r²SCAN predicts that K4HgSb2 in R-3m has a wavenumber of the lowest-lying optical phonon at the Brillouin zone centre (negative if imaginary) of 23.94 cm^-1, an orientation-averaged phonon thermal conductivity at 300 K of 0.847 W/m-K, a basal-plane (⊥ c) lattice thermal conductivity at T = 300 K of 0.855 W/m-K, a lattice thermal conductivity in the c direction at 300 K of 0.831 W/m-K and an isotopically pure lattice thermal conductivity κ_pure at 300 K, averaged over x, y and z of 0.849 W/m-K.
HSE predicts that SrCaAgP in #216 has a theoretical Eg (direct) of 0.456 eV.
DFT-LDA gives La2Ni3Ge in #187 an enthalpy of formation of -0.5 eV atom⁻¹.
r²SCAN gives Cu2ZnGeTe4 in #121 a wavenumber of the lowest-lying optical phonon at the Brillouin zone centre (negative if imaginary) of 55.31 cm^-1, an orientation-averaged phonon thermal conductivity at 300 K of 10.19 W/m-K, a basal-plane (⊥ c) lattice thermal conductivity at T = 300 K of 10.71 W/m-K, a lattice thermal conductivity in the c direction at 300 K of 9.132 W/m-K and an isotopically pure lattice thermal conductivity κ_pure at 300 K, averaged over x, y and z of 10.46 W/m-K. In the lab, it shows a thermal conductivity of 3.8 W/(m K) (295 K, less the electrons' part, room-temperature lattice conductivity).
DFT-LDA gives 2H-molybdenum ditelluride a wavenumber of the lowest-lying optical phonon at the Brillouin zone centre (negative if imaginary) of 28.31 cm^-1.
GGA-PBEsol gives Sc2ZrIn in P4/mmm (+2% biaxial strain in the (001) plane, other dimensions held) a density of states within about 0.2 eV of the Fermi energy of 0.992 states/eV per atom, a mean Fermi speed of 2.864 10⁵ m/s, a strain energy Es of 8.251 meV/atom and an average in-plane stress (tensile positive) of 3.034 GPa.
r2SCAN0 gives Cd5SeTe4 in #160 (-2% equibiaxial strain in (0001)) a theoretical Eg (direct) of 2.079 eV, a strain energy Es of 6.722 meV/atom and an average in-plane stress (tensile positive) of -1.632 GPa. When unstrained Cd5SeTe4 (alloy, F-43m) is measured, the band gap is 1.43 eV (photoluminescence).
GGA-PBEsol predicts that nickel digermanide (NiGe2) in #225 has a bulk resistivity at room temperature of 11 micro-ohm cm.
HSE gives HfTaSi in #129 (remark: without LO-TO splitting) a maximum zone-center phonon frequency (no LO-TO splitting) of 370 cm^-1.
GGA-PBEsol gives BaTi2N3 in #71 a density of states within about 0.2 eV of the Fermi energy of 0.360 states/eV per atom, a Voigt–Reuss–Hill shear modulus of 88.94 GPa, a Hill Young's modulus EH of 228.1 GPa, an isotropically averaged Drude plasma energy of 3.198 eV, a ρ0λ averaged over transport directions of 18.89 10⁻¹⁶ Ω m² and a Poisson's ratio νH in the Hill approximation of 0.282.
HISS predicts that MgBi2O4 in C2/m has a theoretical Eg of 3.7 eV.
HISS+SOC predicts that In2Ga2AlSb5 in #160 has a theoretical Eg (direct) of 0.272 eV.